ζ′-SnAu5 (+1.5% strain along [0001], no Poisson relaxation) was studied in WC, where its N(E) within ~0.2 eV of EF equals 0.281 states/eV per atom.

Within DFT-LDA, cubic SnCd (Pm-3m, No. 221) is found to have a N(E) within ~0.2 eV of EF of 0.454 states/eV per atom and an average electron speed at the Fermi level of 12.75 10⁵ m/s.

tetragonal IrV (+0.5% isotropic strain within the (100) plane) was studied in HSE06 hybrid DFT, where its N(E) within ~0.2 eV of EF equals 0.763 states/eV per atom, its average electron speed at the Fermi level equals 5.898 10⁵ m/s, its strain energy equals 1.230 meV/atom and its ⟨σ∥⟩ (tension positive) equals 2.882 GPa.

tetragonal IrLaAs (I41md, No. 109) was studied in revTPSS, where its N(E) within ~0.2 eV of EF equals 0.575 states/eV per atom.

Co3Ag2Sn (C2/m) was studied in PBEsol+SOC, where its N(E) within ~0.2 eV of EF equals 0.886 states/eV per atom, its maximum local spin moment equals 1.773 μB and its largest magnitude of the atomic orbital moment μL equals 0.103 μB.

orthorhombic CdPd3 (Pmm2, No. 25) was studied in DFT (PBEsol), where its N(E) within ~0.2 eV of EF equals 0.831 states/eV per atom, its average electron speed at the Fermi level equals 3.281 10⁵ m/s, its isotropically averaged Drude plasma energy equals 4.542 eV and its direction-averaged resistivity scaling figure of merit (ρ0λ) equals 10.44 10⁻¹⁶ Ω m².

MoPd4 (I4/m) (+3% biaxial strain in the (001) plane, other dimensions held) was studied in SCAN, where its N(E) within ~0.2 eV of EF equals 0.812 states/eV per atom.

Hf2Mo2CN2 (Imm2) (on the lattice of Hf2Nb2CN2) was studied in HISS, where its N(E) within ~0.2 eV of EF equals 0.325 states/eV per atom.

Within DFT-LDA, B20 MnSi (ε_biax = +2.25% in the (001) plane, all other strains zero) is found to have a N(E) within ~0.2 eV of EF of 0.710 states/eV per atom, a spin polarization near the Fermi level of 6.76 % and a maximum local spin moment of 2.033 μB. Experimentally, unstrained MnSi (B20, P213) has an ordered moment of 0.4 μB (for Mn, approximate, helical ordered state).

Within optB86b-vdW, C54 TiSi2 (Fddd, No. 70) (uniaxial strain ∥ [100]: -1.2%) is found to have a N(E) within ~0.2 eV of EF of 0.375 states/eV per atom.

orthorhombic V3C4 (Immm, No. 71) (using the V3B4 cell parameters) was studied in r2SCAN+D3(BJ)-ATM, where its N(E) within ~0.2 eV of EF equals 0.472 states/eV per atom.

rhombohedral CaSrBr2 (R-3m, No. 166) (uniaxial strain ∥ [1-100]: +3%) was studied in BLYP, where its N(E) within ~0.2 eV of EF equals 0.513 states/eV per atom, its average electron speed at the Fermi level equals 3.276 10⁵ m/s, its strain energy equals 1.584 meV/atom and its longitudinal stress in uniaxial tension (+) or compression (−) equals 0.423 GPa.

Within HSE06 hybrid DFT, Al5Si (P-62m) is found to have a N(E) within ~0.2 eV of EF of 0.356 states/eV per atom.

tetragonal NiPd2 (I4/mmm, No. 139) (uniaxial strain ∥ [001]: +3%) was studied in OFR2, where its N(E) within ~0.2 eV of EF equals 1.242 states/eV per atom, its average electron speed at the Fermi level equals 3.225 10⁵ m/s, its spin polarization near the Fermi level equals -69.13 % and its maximum local spin moment equals 0.913 μB.

Within r2SCAN meta-GGA, rhombohedral LaFeO3 (R-3c) (at 5 GPa) is found to have a N(E) within ~0.2 eV of EF of 0.280 states/eV per atom, a spin polarization near the Fermi level of -24.57 % and a maximum local spin moment of 3.840 μB. Experiment gives LaFeO3 (Pnma) at ambient pressure an ordered moment of 4.4 μB (for Fe, 110 K, neutron powder diffraction).

Within r2SCAN meta-GGA, orthorhombic Ir2LaB2 (Fddd, No. 70) is found to have a N(E) within ~0.2 eV of EF of 0.405 states/eV per atom.

Within DFT (PBEsol), W2GaC (R3m) (+1.2% biaxial strain in the (0001) plane) is found to have a N(E) within ~0.2 eV of EF of 0.599 states/eV per atom, an average electron speed at the Fermi level of 4.903 10⁵ m/s, a strain energy of 2.266 meV/atom and a ⟨σ∥⟩ (tension positive) of 2.470 GPa.

orthorhombic Au3NbTa (Cmcm, No. 63) was studied in HSE12s, where its N(E) within ~0.2 eV of EF equals 0.498 states/eV per atom.

perovskite NiLiH3 was studied in r2SCAN meta-GGA, where its N(E) within ~0.2 eV of EF equals 0.140 states/eV per atom.

tetragonal Ga2CuPd3 (P4/mmm, No. 123) was studied in r2SCAN meta-GGA, where its N(E) within ~0.2 eV of EF equals 0.345 states/eV per atom, its isotropically averaged Drude plasma energy equals 6.779 eV, its unscreened plasma energy in the basal plane equals 7.488 eV, its ωp ∥ c equals 5.073 eV, its direction-averaged resistivity scaling figure of merit (ρ0λ) equals 9.712 10⁻¹⁶ Ω m² and its in-plane ρλ product equals 7.933 10⁻¹⁶ Ω m².

rhombohedral Zn3PtMg2 (R-3m, No. 166) was studied in AM05, where its N(E) within ~0.2 eV of EF equals 0.261 states/eV per atom.

tetragonal CoZr5 (P4/mmm, No. 123) (sheared by +1.5% between the [100] and [001] axes) was studied in r2SCAN meta-GGA, where its N(E) within ~0.2 eV of EF equals 1.065 states/eV per atom, its strain energy equals 0.685 meV/atom and its shearing stress equals 0.699 GPa.

trigonal Ga2Cu2ScMg (P-3m1, No. 164) was studied in HSE06 hybrid DFT, where its N(E) within ~0.2 eV of EF equals 0.374 states/eV per atom.

rhombohedral NbO (R-3m, No. 166) was studied in HSE06 hybrid DFT, where its N(E) within ~0.2 eV of EF equals 0.379 states/eV per atom and its average electron speed at the Fermi level equals 8.754 10⁵ m/s.